{"compound": "Ca₂SrSn₂O₇", "space_group": "I4/mmm", "method": "GGA-PBEsol", "remark": "without LO-TO splitting", "top optical phonon [cm⁻¹]": 727}
{"compound": "Ca₃AlN₃", "space_group": "P4/mmm", "system": "+1% uniaxial strain parallel to [001]", "method": "HSE06 hybrid DFT", "remark": "without LO-TO splitting", "top optical phonon [cm⁻¹]": 1001}
{"compound": "In₃GaSe₃S", "space_group": "Cm", "system": "+0.5% uniaxial strain parallel to [001]", "method": "r2SCAN+D3(BJ)", "remark": "without LO-TO splitting", "top optical phonon [cm⁻¹]": 287}
{"compound": "hexagonal PdTe", "system": "biaxial ε_∥ = -2.4%, (101̄0) plane", "method": "GGA-PBEsol", "remark": "without LO-TO splitting", "top optical phonon [cm⁻¹]": 213}
{"compound": "MgFe₂SiP", "space_group": "I4mm", "system": "using the CdFe₂SiP cell parameters", "method": "r2SCAN meta-GGA", "remark": "without LO-TO splitting", "top optical phonon [cm⁻¹]": 444}
{"compound": "MgHgSi₂Sb₄", "space_group": "I4̄", "method": "PET-OMAD-S (machine-learned potential)", "remark": "without LO-TO splitting", "top optical phonon [cm⁻¹]": 328}
{"compound": "Ti2CoIr2CuGa2", "space_group": "P-4m2", "method": "MACE-MPA-0 (machine-learned potential)", "remark": "without LO-TO splitting", "top optical phonon [cm⁻¹]": 272}
{"compound": "TaGaSeCl₄", "space_group": "C2", "method": "r2SCAN+rVV10", "remark": "without LO-TO splitting", "top optical phonon [cm⁻¹]": 363}
{"compound": "SrV2O6", "space_group": "C2/m", "system": "+2.4% biaxial strain in the (010) plane", "method": "r2SCAN+D3(BJ)", "remark": "without LO-TO splitting", "top optical phonon [cm⁻¹]": 938}
{"compound": "InZnAs2", "space_group": "P2/m", "method": "GGA-PBEsol", "remark": "without LO-TO splitting", "top optical phonon [cm⁻¹]": 207}
{"compound": "LiSrP", "space_group": "P4/nmm", "method": "PET-MAD-S 1.6 (machine-learned potential)", "remark": "without LO-TO splitting", "top optical phonon [cm⁻¹]": 395}
{"compound": "GaCl", "space_group": "C2/m", "system": "+2.4% shear deformation between [100] and [010]", "method": "r2SCAN+D3(BJ)", "remark": "without LO-TO splitting", "top optical phonon [cm⁻¹]": 321}
{"compound": "Nb₃Pd₂", "space_group": "I4/mmm", "method": "GGA-PBEsol", "remark": "without LO-TO splitting", "top optical phonon [cm⁻¹]": 238}
{"compound": "Nb6IrNi", "space_group": "Pm-3", "method": "MACE-MPA-0 (machine-learned potential)", "remark": "without LO-TO splitting", "top optical phonon [cm⁻¹]": 217}
{"compound": "Zn₄SSeTe₂", "space_group": "Amm2", "method": "GGA-PBEsol", "remark": "without LO-TO splitting", "top optical phonon [cm⁻¹]": 268}
{"compound": "SiO₂", "space_group": "Cc", "system": "+1.6% biaxial strain parallel to (010), zero out-of-plane strain", "method": "GGA-PBEsol", "remark": "without LO-TO splitting", "top optical phonon [cm⁻¹]": 1223, "lab value": "unstrained SiO2 (P42/mnm): highest zone-centre phonon 966.2 cm⁻¹ (Raman)"}
{"compound": "In₆S₂Se₂Te₅", "space_group": "C2/m", "system": "using the Sb₆S₂Se₂Te₅ cell parameters", "method": "r2SCAN+D3(BJ)", "remark": "without LO-TO splitting", "top optical phonon [cm⁻¹]": 271}
{"compound": "Ba₂SrAg", "space_group": "P4mm", "method": "PET-OMAD-S (machine-learned potential)", "remark": "without LO-TO splitting", "top optical phonon [cm⁻¹]": 99}
{"compound": "Bi2ScAlO6", "space_group": "R3", "system": "-0.75% biaxial strain in the (0001) plane", "method": "GGA-PBEsol", "remark": "without LO-TO splitting", "top optical phonon [cm⁻¹]": 704}
{"compound": "Cu₂CdSnS₂Se₂", "space_group": "C2", "system": "biaxial ε_∥ = +0.75%, (001) plane", "method": "GGA-PBEsol", "remark": "without LO-TO splitting", "top optical phonon [cm⁻¹]": 314}
{"compound": "LuO₂", "space_group": "P1̄", "method": "PET-MAD-S 1.6 (machine-learned potential)", "remark": "without LO-TO splitting", "top optical phonon [cm⁻¹]": 869}
{"compound": "WZ AlAs", "system": "+1.2% uniaxial strain parallel to [0001]", "method": "GGA-PBEsol", "remark": "without LO-TO splitting", "top optical phonon [cm⁻¹]": 353, "lab value": "unstrained AlAs (zinc blende, F-43m): highest zone-centre phonon 363 cm⁻¹ (Raman)"}
{"compound": "Rh2IrAl3", "space_group": "P4/mmm", "method": "PET-OMAD-S (machine-learned potential)", "remark": "without LO-TO splitting", "top optical phonon [cm⁻¹]": 391}
{"compound": "NbZn₂", "space_group": "I4/mmm", "method": "r2SCAN meta-GGA", "remark": "without LO-TO splitting", "top optical phonon [cm⁻¹]": 213}
{"compound": "rhombohedral LaCuO₃", "system": "+1.2% uniaxial strain parallel to [112̄0]", "method": "MACE-MPA-0 (machine-learned potential)", "remark": "without LO-TO splitting", "top optical phonon [cm⁻¹]": 498}
{"compound": "Ga₈TeSe₇", "space_group": "P3m1", "system": "+1.5% [112̄0] uniaxial strain, lateral dimensions fixed", "method": "PET-MAD-S 1.6+D3(BJ) (machine-learned potential)", "remark": "without LO-TO splitting", "top optical phonon [cm⁻¹]": 305}
{"compound": "Ru₂AgCu₃", "space_group": "Amm2", "method": "r2SCAN meta-GGA", "remark": "without LO-TO splitting", "top optical phonon [cm⁻¹]": 230}
{"compound": "MgCuF₄", "space_group": "P2₁/c", "method": "r2SCAN meta-GGA", "remark": "without LO-TO splitting", "top optical phonon [cm⁻¹]": 554}
{"compound": "CaZrO₃", "space_group": "Pm3̄m", "system": "using the CaGeO₃ cell parameters", "method": "HSE06 hybrid DFT", "remark": "without LO-TO splitting", "top optical phonon [cm⁻¹]": 1054}
{"compound": "Ga4AlAs3N2", "space_group": "C2", "method": "GGA-PBEsol", "remark": "without LO-TO splitting", "top optical phonon [cm⁻¹]": 584}
{"compound": "CaMg₃Se₄", "space_group": "Cm", "method": "GGA-PBEsol", "remark": "without LO-TO splitting", "top optical phonon [cm⁻¹]": 299}
{"compound": "TiHf3B4", "space_group": "Pmm2", "method": "GGA-PBEsol", "remark": "without LO-TO splitting", "top optical phonon [cm⁻¹]": 679}